DFT results

We ran TASK on GaInAsN (P3m1) and found that its calculated electronic band gap is 0.00 eV.
When ordered In0.5Ga0.25Al0.25As (I-42m) is calculated with DFT-LDA, the calculated electronic band gap is 0.33 eV.
We ran HSE06 hybrid DFT on BaSr5SPo3Te2 (Cm) and found that its calculated electronic band gap is 2.19 eV.
When TaNiP (P-6m2) is calculated with DFT (PBEsol), the calculated electronic band gap is 0.00 eV.
When NiPtAl2 (P4/mmm) is calculated with HSE06 hybrid DFT, the calculated electronic band gap is 0.00 eV.
We ran HSE06 hybrid DFT on W4Se5Te3 (P3m1) (+3% uniaxial strain along [1-100], other dimensions held) and found that its calculated electronic band gap is 0.61 eV.
We ran GW (G0W0@r²SCAN) on Be2SnSiAs4 (I-4) (+1.6% biaxial strain in the (110) plane, other dimensions held) and found that its calculated electronic band gap is 1.32 eV.
We ran evGW@r²SCAN on KBrI2 (P63/mmc) and found that its calculated electronic band gap is 4.70 eV.
We ran GW (G0W0@r²SCAN) on ScKTe2 (P-42_1m) and found that its calculated electronic band gap is 1.95 eV.
We ran DD-r²SCANH on Pb5SnS6 (P-3m1) and found that its calculated electronic band gap is 0.67 eV.
We ran HSE06 hybrid DFT on Ag2InSn3 (Fmm2) and found that its calculated electronic band gap is 0.00 eV.
When HfV2Ga4 (I4/mmm) is calculated with HSE03+SOC, the calculated electronic band gap is 0.00 eV. Experiment gives it a band gap of 0 eV (a metal, no gap).
When TaAu5 (P4/mmm) is calculated with DFT-LDA, the calculated electronic band gap is 0.00 eV.
We ran r²SCAN+D3(BJ) on Rb2RuO2Cl4 (I4/mmm) (same cell size and shape as Cs2RuO2Cl4) and found that its calculated electronic band gap is 1.64 eV.
We ran AM05 on TaZrMn4 (F-43m) (same cell size and shape as HfZrMn4) and found that its calculated electronic band gap is 0.00 eV.
When HgAl4Sb4S (R3m) is calculated with TASK, the calculated electronic band gap is 1.09 eV.
When Zr2TiN (Immm) is calculated with HISS, the calculated electronic band gap is 0.00 eV.
When LuAgOS (Cmme) is calculated with WC, the calculated electronic band gap is 1.33 eV.
We ran HSE06 hybrid DFT on BeHgZn2S4 (R3m) (-0.75% uniaxial strain along [1-100]) and found that its calculated electronic band gap is 2.01 eV.
When CaPdAlSi2 (I-4m2) is calculated with MS0, the calculated electronic band gap is 0.00 eV.
We ran r2SCAN meta-GGA on Sc2Co3Ga (R-3m) (-1% uniaxial strain along [1-100]) and found that its calculated electronic band gap is 0.00 eV.
When SrCaHf2O6 (Imm2) is calculated with HSE06 hybrid DFT, the calculated electronic band gap is 5.76 eV.
When zinc-blende Sn0.5Ge0.5 (ε_biax = +1.5% in the (001) plane) is calculated with HSE06 hybrid DFT (remark: doubtful), the calculated electronic band gap is 0.20 eV.
When NiRe2O8 (nickel(II) perrhenate) (P-3m1) (ε_biax = +2% in the (0001) plane) is calculated with HSE06 hybrid DFT, the calculated electronic band gap is 5.00 eV.
When CsAuF6 (cesium hexafluoroaurate(V)) (R-3m) (ε_biax = +1% in the (0001) plane) is calculated with DFT (PBEsol), the calculated electronic band gap is 2.42 eV.
We ran HSE06 hybrid DFT on kesterite-type Ag2ZnGeSe4 and found that its calculated electronic band gap is 1.31 eV.
We ran HSE06 hybrid DFT on Bi2VSbO8 (I-4) and found that its calculated electronic band gap is 3.70 eV.
When CuInGe2O6 (R3) is calculated with SG4, the calculated electronic band gap is 0.00 eV.
When Sc2Ir3Zn (P-3m1) is calculated with HISS+SOC, the calculated electronic band gap is 0.00 eV.
We ran HISS on AlB5P5As (Pm) and found that its calculated electronic band gap is 0.82 eV.
We ran HSE06 hybrid DFT on MgHfPtZn (F-43m) and found that its calculated electronic band gap is 0.00 eV.
We ran GW (G0W0@PBE) on MgGeN2 (magnesium germanium nitride) (R-3m) and found that its calculated electronic band gap is 3.66 eV. When MgGeN2 (Pna21) is measured, the band gap is 4.28 eV (film, optical transmittance).